DFT results

DFT-PBEsol run on Heusler MgNi2In (No. 225), +0.75% biaxial strain in the (001) plane finished: density of states at the Fermi level = 0.602 states/eV per atom, mean Fermi velocity = 5.839 10⁵ m/s
B3PW91 run on CuInSe2 (P-4m2) finished: calculated band gap = 0.64 eV; vs experiment: CuInSe2 (I-42d): band gap 0.92 eV (powder, diffuse reflectance)
PBE+D3(BJ) run on Pb2CaI6 (P3m1), +1.5% biaxial strain in the (0001) plane finished: volume = 41.7 Å³/atom
DFT-PBE run on orthorhombic InGaP2 (No. 31), -1.5% biaxial strain in the (001) plane finished: lowest optical phonon at the zone centre (negative if imaginary) = 60.82 cm⁻¹